| Formula | Space group | Case | Functional | Remark | Result | experimental value |
|---|---|---|---|---|---|---|
| Sr$_2$AlNbO$_6$ (strontium aluminum niobate) | P4/mmm | - | MACE-MPA-0 (machine-learned potential) | - | Hill-averaged shear modulus G$_H$ 97.29 GPa; Young's modulus E in the Hill approximation 242.2 GPa; elastic modulus C$_{11}$ 316.9 GPa; elastic modulus C$_{12}$ 94.00 GPa; elastic modulus C$_{13}$ 95.06 GPa; elastic modulus C$_{33}$ 235.2 GPa | - |
| NbRu$_2$Ti | Fm-3m | - | PBEsol | - | Hill-averaged Poisson ratio 0.365; longitudinal sound speed in the polycrystalline material 5.975 km s⁻¹; transverse sound velocity v$_t$ of the polycrystalline aggregate 2.759 km s⁻¹; Debye characteristic temperature from elastic data 376.8 K | - |
| GeO$_6$Si$_2$ | C222 | - | PBE | - | distance from Ge to its farthest first-shell neighbor 1.744 Å | - |
| Cu$_4$NbTi | F-43m | - | LDA | - | ρ 8.583 g cm⁻³; ⟨d$_{NN}$⟩ 2.517 Å; lattice parameter a 6.736 Å; average distance from the Cu site to its 6 nearest neighbors 2.382 Å | - |
| tetragonal strontium magnesium tungstate | - | -0.5% uniaxial strain along [001] | LDA | - | calculated E$_g$^dir 3.031 eV | unstrained Sr2MgWO6 (I4/m): optical gap 3.6 eV (onset of absorption, approximate) |
| ordered Cd$_{0.5}$Zn$_{0.5}$Cl$_2$ | - | atomically thin sheet, +3.6% biaxial strain in its plane | LDA | - | softest optical mode frequency at q = 0 (negative if unstable) 58.09 cm⁻¹ | - |
| BLaPd$_3$ | Pm-3m | at 16 GPa | PBE | - | atomic volume 15.6 Å³/atom | BLaPd3 (Pm-3m) at ambient pressure: volume 15.13 Å³/atom (diffraction) |
| ClPZn$_2$ | P3m1 | - | SevenNet-l3i5+D3(BJ) (machine-learned potential) | - | atomic volume 22.5 Å³/atom | - |
| MnPd | C2/m | - | PET-OMat-S (machine-learned potential) | doubtful: it relaxed to a cell whose proportions differ from the given one's by over 8% | atomic volume 15.2 Å³/atom | MnPd (P4/mmm): volume 14.84 Å³/atom (diffraction) |
| Rb (rubidium) | Im-3m | - | LDA | - | N(E) within ~0.2 eV of E$_F$ 0.899 states/eV per atom; mean Fermi velocity ⟨v$_F$⟩ 7.005 10⁵ m/s | - |
| Cs$_2$I$_6$PbSn | P4/mmm | - | rSCAN | doubtful: it includes the strain energy of another functional's geometry | E$_f$ -1.21 eV per atom | - |
| Cd₂CuMgO₄ | P3m1 | - | PBEsol+U | - | N(E) within ~0.2 eV of E$_F$ 0.198 states/eV per atom; spin polarization near the Fermi level -89.27 %; largest on-site spin moment 0.661 μ_B | - |
| O$_6$Pb$_2$SnTi | R3m | - | HSE06 | - | calculated E$_g$^dir 4.057 eV | - |
| NiO (nickel oxide) | - | atomically thin sheet | PBE | - | softest optical mode frequency at q = 0 (negative if unstable) 237.7 cm⁻¹ | - |
| B$_2$NP | Cm | - | PBE | - | ρ 3.057 g cm⁻³; ⟨d$_{NN}$⟩ 1.668 Å; lattice parameter a 10.10 Å; lattice constant b 5.807 Å; c lattice constant 5.927 Å; lattice angle β of the conventional cell 123.6 ° | - |
| AlN (aluminum nitride) | - | - | LDA | - | transverse sound velocity v$_t$ of the polycrystalline aggregate 6.177 km s⁻¹; Debye characteristic temperature from elastic data 942.0 K | transverse speed of sound 6.27 km/s (typical polycrystalline ceramic, density 3.23 g/cm3), Debye temperature 1150 K (wurtzite) |
| TaVS5 | Pmm2 | - | LDA | - | ρ 4.679 g cm⁻³; ⟨d$_{NN}$⟩ 2.283 Å; lattice parameter a 4.590 Å; lattice constant b 8.202 Å; c lattice constant 7.395 Å; mean first-shell distance at the S site 2.347 Å | - |
| Hg2GeSe4 | I-4 | on the lattice of Hg2SnSe4 | PBEsol | - | calculated E$_g$^dir 0.356 eV | unstrained Hg2GeSe4 (I-4): band gap 1.17 eV (powder, UV-vis diffuse reflectance) |
| CuPt-ordered Ga2PAs | R3m | +0.75% biaxial strain in the (0001) plane | PBE | without LO-TO splitting | ω$_{max}$(Γ) 336 cm⁻¹ | - |
| MnPS$_3$ (manganese phosphorus trisulfide) | - | atomically thin sheet | HSE06 | not the ground state | net magnetic moment μ 1.00 μB/atom | - |
| wurtzite BeTe | P63mc | - | vdW-DF-cx | - | calculated bandgap energy 2.73 eV | BeTe (zinc blende, F-43m): band gap 2.8 eV (300 K, indirect, optical reflection) |
| MnP-type nickel monosilicide | Pnma | +1.5% shear strain between [010] and [100] | PBEsol | - | calculated bandgap energy 0.00 eV | unstrained NiSi (Pnma): band gap 0 eV (metallic, no gap) |
| C$_4$N$_2$Nb$_3$Ta$_3$ | Pm | +1.5% uniaxial strain along [001] | PET-OMAD-S (machine-learned potential) | - | atomic volume 11.8 Å³/atom | - |
| HfZr3O8 | P1 | - | PBE | doubtful | directionally averaged hole effective mass (harmonic mean) 2.529 m_0 | - |
| NiCu7 | C2/m | - | LDA | - | atomic volume 10.7 Å³/atom | - |
| GeHfO$_6$V | P3m1 | at 10 GPa | HSE06 | - | calculated bandgap energy 0.00 eV | - |
| Pt$_2$Si$_2$Th | I4/mmm | -3.6% biaxial strain in the (100) plane, other dimensions held | PBEsol | - | softest optical mode frequency at q = 0 (negative if unstable) 58.70 cm⁻¹ | - |
| AuIn$_2$Sn$_2$ | I4mm | - | PBEsol | - | atomic volume 23.9 Å³/atom | - |
| BrCl$_2$Na$_3$ | Immm | - | PBE | - | E$_f$ -1.77 eV per atom | - |
| ordered Ga$_{0.25}$Al$_{0.75}$As | Amm2 | +1.2% biaxial strain in the (100) plane | PET-MAD-S 1.6 (machine-learned potential) | - | softest optical mode frequency at q = 0 (negative if unstable) 68.35 cm⁻¹ | - |
| Hf$_2$O$_8$TiV | P-42m | - | PBE | - | atomic volume 10.5 Å³/atom | - |
| MgTe | Fm-3m | +2% uniaxial strain along [111] | PBE+D3(BJ) | - | calculated bandgap energy 0.36 eV | unstrained MgTe (phase not stated): band gap 3.49 eV |